Computed values

- tetragonal La$_{4}$InTe$_{3}$ (I4/mmm, no. 139), (100)-oriented surface, 9.6 Å film: r2SCAN+SOC calculated band gap 0.00 eV
- tetragonal Ti$_{4}$CrN$_{5}$ (I4/mmm, no. 139): HSE06 (remark: not the ground state) calculated band gap 0.00 eV
- monoclinic BaCuCrTe$_{3}$ (P2$_{1}$/m, no. 11), (010)-oriented surface, 6.3 Å film: PBEsol calculated band gap 0.00 eV
- RhSb (Pnma), (001) surface, 9.5 Å film: r2SCAN+SOC calculated band gap 0.00 eV
- Ca$_{5}$Zn$_{4}$Ge, (110) surface slab, about 10 Å thick (on the ordered crystal's own axes): r2SCAN calculated band gap 0.00 eV
- tetragonal Si$_{3}$GeO$_{8}$ (P$\bar{4}$, no. 81): RS-DDH calculated band gap 9.61 eV
- monoclinic Zr$_{3}$Ti$_{2}$TaN$_{6}$ (C2/m, no. 12), (010)-oriented surface, 9.4 Å film: HISS calculated band gap 0.00 eV
- monoclinic InSe (Cm, no. 8): B1WC calculated band gap 1.05 eV; vs experiment: InSe (γ, R3m): band gap 1.25 eV (single crystal, 298 K, PL peak energy, exfoliated multilayer flake about 20 nm thick, photoluminescence)
- monoclinic BiSbSi$_{2}$O$_{7}$ (C2, no. 5): DD-r2SCANH calculated band gap 4.14 eV
- orthorhombic La$_{2}$O$_{3}$ (Pnma, no. 62): MN12-SX calculated band gap 3.79 eV; vs experiment: La2O3 (P-3m1): band gap 5.4 eV (single crystal, optical absorption edge)
- orthorhombic FrLi$_{2}$As (Pmmn, no. 59), (010)-oriented surface, 17.6 Å film: r2SCAN calculated band gap 0.83 eV
- orthorhombic Pd$_{2}$AgAuZn (Cmcm, no. 63): HSEsol calculated band gap 0.00 eV
- rhombohedral Sc$_{4}$AgZn$_{2}$Al (R$\bar{3}$m, no. 166), (10$\bar{1}$0)-oriented surface, 5.5 Å film: HSE06 calculated band gap 0.00 eV
- hexagonal Y$_{6}$GaAs$_{2}$ (P$\bar{6}$2m, no. 189), (10$\bar{1}$0)-oriented surface, 6.8 Å film: HISS calculated band gap 0.00 eV
- Pt$_{6}$Ni$_{2}$Al, (001) surface slab, about 8 Å thick (on the ordered crystal's own axes): PBEsol+SOC calculated band gap 0.00 eV
- monoclinic HfNbTi$_{2}$C$_{4}$ (Cm, no. 8), (010)-oriented surface, 6.3 Å film: HSE06 calculated band gap 0.00 eV
- orthorhombic Zr$_{2}$TeSe (Pmc2$_{1}$, no. 26): HSE06 calculated band gap 0.00 eV
- tetragonal Hf$_{2}$Au$_{3}$ (I4/mmm, no. 139): HISS calculated band gap 0.00 eV
- tetragonal Pt$_{3}$CuAl$_{2}$ (P4/mmm, no. 123): HSE06 calculated band gap 0.00 eV
- BaAl2S2Se2 (Cccm): HSE06 calculated band gap 4.35 eV
- Ti4Nb3 (I4/mmm), (110) surface, 9.2 Å film: PBEsol calculated band gap 0.00 eV
- tetragonal ScZrAl (I4mm, no. 107), (110)-oriented surface, 11.1 Å film: HSE06 calculated band gap 0.00 eV
- trigonal AuIn$_{2}$SnBi (P3m1, no. 156): PBEsol calculated band gap 0.00 eV
- hexagonal ScCoGe (P$\bar{6}$2m, no. 189), (10$\bar{1}$0)-oriented surface, 16.5 Å film: LDA calculated band gap 0.00 eV
- Sc3AgZn8 (P3m1): HSE03 calculated band gap 0.00 eV
- tetragonal SrIr$_{4}$Ga$_{2}$Ge$_{4}$ (I$\bar{4}$2m, no. 121), (001)-oriented surface, 4.5 Å film: HISS calculated band gap 0.00 eV
- monoclinic Cu$_{7}$Al$_{3}$ (C2/m, no. 12), (110)-oriented surface, 14.3 Å film: HSE06 calculated band gap 0.00 eV
- K4Ag2SbBi (Amm2): HSEsol calculated band gap 1.61 eV
- cubic LuAlH$_{6}$ (Fm$\bar{3}$m, no. 225): DD-r2SCANH calculated band gap 4.93 eV
- BSi2P (I-42d), (110) surface, 12.3 Å film: vdW-DF3-opt2 calculated band gap 0.00 eV
- tetragonal Sr$_{3}$Ga$_{2}$O$_{6}$ (I4/mmm, no. 139), (101)-oriented surface, 3.8 Å film: vdW-DF2 calculated band gap 1.83 eV
- trigonal Co$_{6}$PdNi (P3m1, no. 156), (11$\bar{2}$0)-oriented surface, 3.8 Å film: HSE06 calculated band gap 0.00 eV